First-principles data

Within r2SCAN, harmonic, Li3MoO4 [P-1] is found to have a lowest zone-center optical phonon frequency from r2SCAN (imaginary modes shown as negative) of 157 cm⁻¹, a maximum Γ-point phonon frequency ω_max (r²SCAN, no non-analytic term correction) of 802 cm⁻¹, a r2SCAN frequency of the softest cell-doubling mode (imaginary shown as negative) of 74 cm⁻¹, a r2SCAN most negative phonon frequency (0 if no imaginary modes) of 0 cm⁻¹, a highest lattice vibrational frequency from the r2SCAN meta-GGA of 849 cm⁻¹ and a mode-averaged phonon frequency ω_avg from the r2SCAN meta-GGA of 391 cm⁻¹.
Within r2SCAN+rVV10, harmonic, 2H-WSe2 [P63/mmc] is found to have a lowest zone-center optical phonon frequency from r2SCAN (imaginary modes shown as negative) of 22 cm⁻¹, a maximum Γ-point phonon frequency ω_max (r²SCAN, no non-analytic term correction) of 310 cm⁻¹, a r2SCAN frequency of the softest cell-doubling mode (imaginary shown as negative) of 15 cm⁻¹, a r2SCAN most negative phonon frequency (0 if no imaginary modes) of 0 cm⁻¹, a highest lattice vibrational frequency from the r2SCAN meta-GGA of 310 cm⁻¹ and a mode-averaged phonon frequency ω_avg from the r2SCAN meta-GGA of 190 cm⁻¹. As measured, it has a highest zone-centre phonon of 310 cm⁻¹ (resonant Raman scattering).
Within r2SCAN, harmonic, Ca2Cd2N [P-3m1, No. 164] is found to have a lowest zone-center optical phonon frequency from r2SCAN (imaginary modes shown as negative) of 43 cm⁻¹, a maximum Γ-point phonon frequency ω_max (r²SCAN, no non-analytic term correction) of 445 cm⁻¹, a r2SCAN frequency of the softest cell-doubling mode (imaginary shown as negative) of -10 cm⁻¹, a r2SCAN most negative phonon frequency (0 if no imaginary modes) of -10 cm⁻¹ and a highest lattice vibrational frequency from the r2SCAN meta-GGA of 499 cm⁻¹.
LiBeN [P4/nmm] was studied in r2SCAN, harmonic, where its lowest zone-center optical phonon frequency from r2SCAN (imaginary modes shown as negative) equals 185 cm⁻¹, its maximum Γ-point phonon frequency ω_max (r²SCAN, no non-analytic term correction) equals 911 cm⁻¹, its r2SCAN frequency of the softest cell-doubling mode (imaginary shown as negative) equals -76 cm⁻¹, its r2SCAN most negative phonon frequency (0 if no imaginary modes) equals -76 cm⁻¹ and its highest lattice vibrational frequency from the r2SCAN meta-GGA equals 988 cm⁻¹.
Ca4PtO6 [R-3c] (element: Ca) was studied in r2SCAN, harmonic, where its lowest zone-center optical phonon frequency from r2SCAN (imaginary modes shown as negative) equals 113 cm⁻¹, its maximum Γ-point phonon frequency ω_max (r²SCAN, no non-analytic term correction) equals 629 cm⁻¹, its r2SCAN frequency of the softest cell-doubling mode (imaginary shown as negative) equals 68 cm⁻¹, its r2SCAN most negative phonon frequency (0 if no imaginary modes) equals 0 cm⁻¹, its highest lattice vibrational frequency from the r2SCAN meta-GGA equals 647 cm⁻¹ and its mode-averaged phonon frequency ω_avg from the r2SCAN meta-GGA equals 316 cm⁻¹.
chalcopyrite ZnSnAs2 (element: Sn) was studied in r2SCAN+rVV10, harmonic, where its lowest zone-center optical phonon frequency from r2SCAN (imaginary modes shown as negative) equals 64 cm⁻¹, its maximum Γ-point phonon frequency ω_max (r²SCAN, no non-analytic term correction) equals 241 cm⁻¹, its r2SCAN frequency of the softest cell-doubling mode (imaginary shown as negative) equals 49 cm⁻¹, its r2SCAN most negative phonon frequency (0 if no imaginary modes) equals 0 cm⁻¹, its highest lattice vibrational frequency from the r2SCAN meta-GGA equals 243 cm⁻¹ and its mode-averaged phonon frequency ω_avg from the r2SCAN meta-GGA equals 159 cm⁻¹.
ZnAl2S4 [I-4, No. 82] was studied in r2SCAN, harmonic, where its lowest zone-center optical phonon frequency from r2SCAN (imaginary modes shown as negative) equals 120 cm⁻¹, its maximum Γ-point phonon frequency ω_max (r²SCAN, no non-analytic term correction) equals 449 cm⁻¹, its r2SCAN frequency of the softest cell-doubling mode (imaginary shown as negative) equals 73 cm⁻¹, its r2SCAN most negative phonon frequency (0 if no imaginary modes) equals 0 cm⁻¹, its highest lattice vibrational frequency from the r2SCAN meta-GGA equals 503 cm⁻¹ and its mode-averaged phonon frequency ω_avg from the r2SCAN meta-GGA equals 269 cm⁻¹.
NbTc [Pm-3m, No. 221] was studied in r2SCAN, harmonic, where its lowest zone-center optical phonon frequency from r2SCAN (imaginary modes shown as negative) equals 201 cm⁻¹, its maximum Γ-point phonon frequency ω_max (r²SCAN, no non-analytic term correction) equals 201 cm⁻¹, its r2SCAN frequency of the softest cell-doubling mode (imaginary shown as negative) equals 136 cm⁻¹, its r2SCAN most negative phonon frequency (0 if no imaginary modes) equals 0 cm⁻¹, its highest lattice vibrational frequency from the r2SCAN meta-GGA equals 288 cm⁻¹ and its mode-averaged phonon frequency ω_avg from the r2SCAN meta-GGA equals 195 cm⁻¹.
Cs2K2ZnP2 [R-3m] (element: K) was studied in r2SCAN+rVV10, harmonic, where its lowest zone-center optical phonon frequency from r2SCAN (imaginary modes shown as negative) equals 42 cm⁻¹, its maximum Γ-point phonon frequency ω_max (r²SCAN, no non-analytic term correction) equals 419 cm⁻¹, its r2SCAN frequency of the softest cell-doubling mode (imaginary shown as negative) equals 24 cm⁻¹, its r2SCAN most negative phonon frequency (0 if no imaginary modes) equals 0 cm⁻¹, its highest lattice vibrational frequency from the r2SCAN meta-GGA equals 445 cm⁻¹ and its mode-averaged phonon frequency ω_avg from the r2SCAN meta-GGA equals 117 cm⁻¹.
YRh2Zn3 [Pma2] (element: Y) was studied in r2SCAN, harmonic, where its lowest zone-center optical phonon frequency from r2SCAN (imaginary modes shown as negative) equals 39 cm⁻¹, its maximum Γ-point phonon frequency ω_max (r²SCAN, no non-analytic term correction) equals 274 cm⁻¹, its r2SCAN frequency of the softest cell-doubling mode (imaginary shown as negative) equals 26 cm⁻¹, its r2SCAN most negative phonon frequency (0 if no imaginary modes) equals 0 cm⁻¹, its highest lattice vibrational frequency from the r2SCAN meta-GGA equals 301 cm⁻¹ and its mode-averaged phonon frequency ω_avg from the r2SCAN meta-GGA equals 149 cm⁻¹.
Na2Ni3S4 [Fmmm, No. 69] (element: Na) was studied in r2SCAN, harmonic, where its lowest zone-center optical phonon frequency from r2SCAN (imaginary modes shown as negative) equals 41 cm⁻¹, its maximum Γ-point phonon frequency ω_max (r²SCAN, no non-analytic term correction) equals 387 cm⁻¹, its r2SCAN frequency of the softest cell-doubling mode (imaginary shown as negative) equals 11 cm⁻¹, its r2SCAN most negative phonon frequency (0 if no imaginary modes) equals 0 cm⁻¹, its highest lattice vibrational frequency from the r2SCAN meta-GGA equals 400 cm⁻¹ and its mode-averaged phonon frequency ω_avg from the r2SCAN meta-GGA equals 206 cm⁻¹.
half-Heusler TiIrSb (element: Sb) was studied in r2SCAN, harmonic, where its lowest zone-center optical phonon frequency from r2SCAN (imaginary modes shown as negative) equals 192 cm⁻¹, its maximum Γ-point phonon frequency ω_max (r²SCAN, no non-analytic term correction) equals 229 cm⁻¹, its r2SCAN frequency of the softest cell-doubling mode (imaginary shown as negative) equals 89 cm⁻¹, its r2SCAN most negative phonon frequency (0 if no imaginary modes) equals 0 cm⁻¹, its highest lattice vibrational frequency from the r2SCAN meta-GGA equals 288 cm⁻¹ and its mode-averaged phonon frequency ω_avg from the r2SCAN meta-GGA equals 181 cm⁻¹.